According to r2SCAN meta-GGA, monoclinic CoIr6Pt (No. 12) has a states at the Fermi level of 0.94 per eV per atom.
According to r2SCAN meta-GGA, Ti11Au4Zn9 (Cmmm) has a formation energy of -0.3 eV/atom.
According to r²SCAN+rVV10, orthorhombic BiS (bismuth monosulfide) (No. 62) has a bulk over shear modulus of 1.88, a longitudinal sound speed of 2.61 km/s, a transverse sound speed of 1.45 km/s, a mean sound speed of 1.62 km/s, a Debye temperature of 160 K and a minimum lattice thermal conductivity of 0.34 W/(m K).
At the r2SCAN meta-GGA level, tetragonal Ti2VNi2Al5 (No. 127) shows a largest spin moment within a sphere of 1.73 μB and a best other order less best altermagnet of -86 meV per magnetic atom.
At the r2SCAN meta-GGA level, trigonal CuMgF6 (No. 149) shows an electron mass (in the ab plane) of 8.7 m_e and an electron mass (along c) of 5.3 m_e.
According to r2SCAN meta-GGA, orthorhombic ZrWCr (No. 74) has a resistivity times mean free path along worst axis of 31.9 ×10⁻¹⁶ Ω m².
According to r2SCAN meta-GGA, CaRh3O4 (Pm-3n) has a wavelength (dip in reflectance) of 580 nm and a reflectance (dip in reflectance) of 25 %.
At the r²SCAN+U level, tetragonal Sr2MnSbO6 (No. 87) shows a volume of 12 Å³/atom.
According to r2SCAN meta-GGA, monoclinic PtAg4Au3 (No. 12) (remark: metallic, and in good metals electrons carry most of the heat) has a bulk over shear modulus of 4.57, a longitudinal sound speed of 3.48 km/s, a transverse sound speed of 1.43 km/s, a mean sound speed of 1.62 km/s, a Debye temperature of 187 K and a minimum lattice thermal conductivity of 0.53 W/(m K).
At the r2SCAN meta-GGA level, tetragonal LaFeBC (No. 129) shows a plasma frequency of 2.38 eV, a rms Fermi velocity of 3.18 ×10⁵ m/s, a resistivity times mean free path of 28.2 ×10⁻¹⁶ Ω m², a lowest plasma frequency of 1.34 eV, a highest plasma frequency of 2.76 eV and a resistivity times mean free path along best axis of 21.0 ×10⁻¹⁶ Ω m².
According to r²SCAN+U, Rb2LiUCl6 (Fm-3m) has an electrons per atom (filled shells, Rb 4p) of 6.0, a band centre from the valence band top (filled shells, Rb 4p) of -12.06 eV, an electrons per atom (filled shells, U 6d) of 1.8, an electrons per atom (filled shells, U 5f) of 3.3, a band centre from the valence band top (filled shells, U 5f) of -0.15 eV and an electrons per atom (filled shells, Cl 3p) of 5.6.
According to r2SCAN meta-GGA, Cu2V2O7 (C2/c) has a bulk modulus of 52 GPa. In the lab, Cu2V2O7 (C2/c) shows a bulk modulus of 53.9 GPa (single crystal, single-crystal X-ray diffraction in helium).